Calculated properties

PtPdNi$_{2}$Si$_{4}$ (space group Pm, monoclinic), under biaxial strain of +2% in the (010) plane | PW91 | volume 14.0 Å³/atom
NaLiNi$_{2}$O$_{4}$ (space group C2/m, monoclinic), under biaxial strain of -1% in the (001) plane | DFT (PBE) | volume 9.4 Å³/atom
β-quartz GeO2 (space group P6222) | MS2 (remark: doubtful) | hole mass (harmonic mean over directions) 3.706 m_e
BaSrHfTiO$_{6}$ (space group F$\bar{4}$3m, cubic) | HSEsol | computed smallest direct gap 3.984 eV
γ-TiFeH$_{2}$ (space group Cmmm, orthorhombic), initial space group P2/m | DFT (PBE) (remark: not the ground state) | net magnetic moment 0.09 μB/atom
zirconium diphosphide (space group P6/mmm, hexagonal) | r2SCAN meta-GGA | volume 16.4 Å³/atom; vs lab value: ZrP2 (Pnma): volume 16.69 Å³/atom (diffraction)
TaWCN (space group Pmm2), +1% biaxial strain in the (001) plane | DFT (PBEsol) | computed band gap 0.00 eV
wurtzite gallium arsenide, under biaxial strain of -2% in the (10$\bar{1}$0) plane | DFT (PBE) | computed band gap 0.29 eV; vs lab value: unstrained GaAs (zincblende, F-43m): band gap 1.42 eV (300 K, spectroscopic ellipsometry)
PtMo$_{3}$Te$_{8}$ (space group Pmm2, orthorhombic), under biaxial strain of +0.75% in the (010) plane | rVV10 | density of states within about 0.4 eV of the Fermi level 0.412 states/eV per atom | energy relative to the unstrained cell 0.952 meV/atom | mean in-plane stress, positive in tension 0.768 GPa
Cd2SeS (space group P-4m2) | DFT (PBEsol) | lowest optical phonon at the zone centre (negative if imaginary) 48.24 cm⁻¹
ZrTiS4 (space group P-4m2) | DFT (PBE) | density 3.774 g/cm³ | mean distance to the nearest neighbour 2.490 Å | lattice constant a 4.321 Å | lattice constant c 6.301 Å | mean distance from the S site to its 2 nearest neighbours 2.490 Å
MoGeSi (space group I4mm, tetragonal) | LAK | density of states within about 0.2 eV of the Fermi level 0.069 states/eV per atom
GeSiO4 (space group P63mc) | DFT (PBE) | lattice constant a 5.463 Å | lattice constant c 8.915 Å | density 2.374 g/cm³ | mean distance to the nearest neighbour 1.635 Å
Ta$_{2}$VC$_{2}$Si (space group I4mm, tetragonal) | DFT (PBEsol) (remark: doubtful) | Drude plasma energy (along c) 0.616 eV | resistivity times mean free path, ρλ (along c) 269.4 10⁻¹⁶ Ω m²
Ca$_{2}$TiRuO$_{6}$ (space group I4/m, tetragonal) | PBE+rVV10L | formation energy -2.55 eV/atom
Mn2BiGaO5 (space group P63/mmc) | PBE+U | lattice constant a 3.588 Å | lattice constant c 22.92 Å
Sc$_{4}$GeAlC$_{2}$ (space group P$\bar{6}$m2, hexagonal), +3% uniaxial deformation along [0001], cell otherwise fixed | DFT (PBEsol) | density of states within about 0.2 eV of the Fermi level 0.478 states/eV per atom
scandium oxysulfide (space group P6$_{3}$/mmc, hexagonal), under uniaxial strain of +1.5% in the [1$\bar{1}$00] direction | rSCAN | mean electron effective mass 0.79 m_e
wurtzite silicon carbide, B4-type starting model | r2SCAN meta-GGA | computed smallest direct gap 4.407 eV; vs lab value: SiC (3C, F-43m): smallest direct gap 6.0 eV (298 K)
Hf$_{2}$SiN$_{4}$ (space group Cc, monoclinic) | PET-OMat-S (machine-learned potential) (remark: without LO-TO splitting) | highest zone-center phonon frequency 868 cm-1
C54 RuAl$_{2}$, under uniaxial strain of +2% in the [100] direction | AM05 | computed band gap 0.16 eV; vs lab value: unstrained RuAl2 (Fddd): band gap 0.3 eV (polycrystal, 95% dense, Arrhenius fit of resistivity above 500 K)
SnZnSeTe (space group R3m) | PBE+D3(BJ) | lattice constant a 4.185 Å | lattice constant c 23.60 Å | density 5.437 g/cm³ | mean distance to the nearest neighbour 2.651 Å
MoTe4Br (space group P-1), at 2 GPa | r²SCAN+D3(BJ) | mean electron effective mass 0.37 m_e
ZrSeTe, sheet | DFT (PBEsol) | density of states within about 0.2 eV of the Fermi level 0.277 states/eV per atom